Computed values

Formula & Symmetry & Case & Functional & Volume per atom [Å3/atom] & experiment \\
\hline
BaAsBr & Cc & - & SevenNet-l3i5 (machine-learned potential) & 34 & - \\
monoclinic YHO2 & - & - & DFT (PBEsol) & 11 & - \\
hexagonal delafossite CuScO2 & - & - & SevenNet-l3i5 (machine-learned potential) & 13 & volume = 12.74 Å³/atom (290 K, diffraction) \\
CoPt2Ni2 intermetallic & R3m & - & DFT (PBEsol) & 13 & - \\
BaAl2Ga2 intermetallic & Fmmm & 3 + 3 superlattice & PET-OMAD-S (machine-learned potential) & 22 & - \\
NbSiC2 & P63mc & - & DFT (PBEsol) & 12 & - \\
WAlB (tungsten aluminum boride) & Cmcm & - & r2SCAN meta-GGA & 12 & - \\
ThZn2 intermetallic & P6/mmm & - & MACE-MPA-0 (machine-learned potential) & 21 & volume = 21.71 Å³/atom (diffraction) \\
Ba2ZrPbO6 (barium zirconium lead oxide) & P4/mmm & 2 + 2 superlattice & MACE-MPA-0 (machine-learned potential) & 16 & - \\
CsNiCl3-type CsCdBr3 & - & - & PET-MAD-S 1.6+D3(BJ) (machine-learned potential) & 34 & CsCdBr3 (P63mc): volume = 34.87 Å³/atom (293 K, diffraction) \\
WMoNi6 intermetallic & P-6m2 & - & RPBE & 12 & - \\
Ti2Cr2CN3 & Cmmm & 1 + 1 superlattice & MACE-MPA-0 (machine-learned potential) & 9 & - \\
TaO2F & P4/mmm & - & DFT (PBEsol) & 15 & - \\
MgZnSi2O6 & P2/m & 2 + 2 superlattice & SevenNet-l3i5 (machine-learned potential) & 10 & - \\
Au & I4/mmm & - & DFT (PBE) & 18 & Au (Fm-3m): volume = 16.88 Å³/atom (293 K, diffraction) \\
BiOCl & P4/nmm & - & DFT-LDA & 18 & volume = 18.52 Å³/atom (diffraction) \\